Calculated properties

Formula  Space group  System  Functional  Remark  Result  observed
α-Co2Si  -  (0 0 1) slab  r2SCAN  -  r²SCAN adsorption energy E_ads of molecularly adsorbed H2O -0.59 eV  -
LuCuO3  Pnma, No. 62  (3 0 1) slab  r2SCAN  may be polar  surface energy 1.38 J m⁻²  -
Sc2Ti2N3  C2/m, No. 12  (3 1 -1) slab  r2SCAN  -  r²SCAN adsorption energy E_ads of molecularly adsorbed H2O -0.69 eV  -
wurtzite BeO  P63mc  neutral O vacancy  r2SCAN  -  net moment change per monovacancy (ΔM_vac) 0.00 μB  -
Ti3FePd12  P-6m2, No. 187  -  r2SCAN  -  B0 194 GPa  -
NaBa2InO4  P4/mmm, No. 123  -  r2SCAN  -  shear elastic modulus 18 GPa; Young's modulus of elasticity 50 GPa  -
SmRh3Si2  P6/mmm, No. 191  (10-11) slab  r2SCAN  -  work function 4.34 eV  -
Ti3SnO8  P2/m, No. 10  -  r2SCAN  -  ρ_calc 4.99 g/cc; energy above the lowest-energy combination of other phases 26 meV/atom; cohesion energy 6.27 eV per atom  -
Ga5P3Te3  Pmm2, No. 25  -  r²SCAN+rVV10  -  shear elastic modulus 37 GPa; Young's modulus of elasticity 93 GPa  -
CuIn2S3I  Cm  -  an optimally tuned hybrid (PBE-based, with a spin-orbit correction)  -  computed optimally tuned hybrid-functional separation between the lowest direct gap and the fundamental gap 0.00 eV  -
realgar (As4S4)  P21/c, No. 14  tantalum-on-sulfur substitution (TaS)  r²SCAN+rVV10, against HSE06's band edges  -  donor depth below Ec 1.90 eV; acceptor energy level EA measured from the top of the valence band 0.83 eV; depth ΔE of the deepest defect level from the closer of Ec and Ev 0.83 eV  -
MgHgTe2  R3m, No. 160  -  r²SCAN+rVV10  -  volume 34.0 Å^3/atom  -
beta-Mg2Si  -  -  r²SCAN+rVV10  -  shear elastic modulus 52 GPa; Young's modulus of elasticity 120 GPa  shear modulus 47.6 GPa (Voigt average from measured stiffnesses), Young's modulus 120 GPa (antifluorite)
Mg2Pt3Ga  R-3m  -  r2SCAN  -  shear elastic modulus 68 GPa; Young's modulus of elasticity 178 GPa  -
C6H8N4S  C2/c, No. 15  -  r²SCAN+rVV10  -  volume 9.3 Å^3/atom  volume 9.95 Å³/atom (293 K, diffraction)
AgZnInTe3  Cm, No. 8  -  TASK  -  computed TASK lowest direct band gap minus fundamental band gap 0.00 eV  -
Co2FeAl  Fm-3m  (110) surface  RPBE  -  RPBE-calculated hydrogen adsorption energy ΔE_H* -0.66 eV; RPBE-calculated sulfur adsorption energy ΔE_S* -2.21 eV; difference in energy of adsorption (H minus S) at the GGA-RPBE level 1.55 eV  -
Zr5N6  C2/m, No. 12  -  r2SCAN  -  elongation of the equilibrium crystal shape 1.02; flatness of the equilibrium crystal shape 1.006; percentage of total facet area from the dominant form in the equilibrium morphology 65 %; weighted surface energy of the Wulff shape 1.32 J m⁻²; formation energy of a 5 nm nanoparticle -1.680 eV per atom; particle sphericity from the Wulff construction 0.82  -
CdCN2  R-3m, No. 166  -  derived from a search for surface states (r²SCAN)  -  surface band gap as a percentage of the bulk gap at the semi-local level 77 %  -
RuIn2  P4/mmm  -  r2SCAN  -  E_f -0.17 eV per atom  -
Pb3ZrTi2O9  Pmm2, No. 25  -  HSE06  -  computed minimum direct energy gap 3.63 eV  -
Ga7Ti(BF4)8  P1  -  r2SCAN  -  volume 15.5 Å^3/atom  -
Ti4RuAg  P4/mmm, No. 123  -  r2SCAN  -  magnetization M 0.00 Bohr magnetons per atom  -
FeIrBr6  P-31c  -  r²SCAN+U+rVV10  -  site magnetic moment (max.) 3.98 μB; net magnetization 0.00 T; ferromagnetic stabilization energy relative to the lowest competing magnetic order -9 meV per magnetic atom  -
Cr4Al13Si4  F-43m, No. 216  compare: mixture  LDA  -  volume in the local-density approximation 14.74 Å^3/atom; energy of formation ΔEf (DFT-LDA) -0.207 eV per atom; maximum local magnetic moment (LDA) 0.00 μB  -
U3Ni2Si7  Pm, No. 6  -  r2SCAN  -  site magnetic moment (max.) 2.29 μB; net magnetization 0.00 T; abs(P(EF)) 0.00 %; ferromagnetic stabilization energy relative to the lowest competing magnetic order -25 meV per magnetic atom  -
Na2Ba6Nb2O9(PO4)2  P-3m1, No. 164  -  HSE06  -  volume 14.8 Å^3/atom  volume 14.69 Å³/atom (diffraction)
Ca3Ni4Si4N3  I4/mmm, No. 139  -  r2SCAN  -  shear elastic modulus 61 GPa; Young's modulus of elasticity 159 GPa  -
Ti7Ta8PtC16  P-1, No. 2  (1 -3 1) slab  r2SCAN  -  surface energy 1.54 J m⁻²  -
WCuGe24Si32P6  P1, No. 1  -  r2SCAN  -  B0 84 GPa  -
Cu4ZrTe4  P-43m, No. 215  -  r2SCAN  -  volume 24.9 Å^3/atom  -
Y2Ir3Si5  Ibam, No. 72  (0 1 0) slab  LDA  -  work function 4.19 eV  -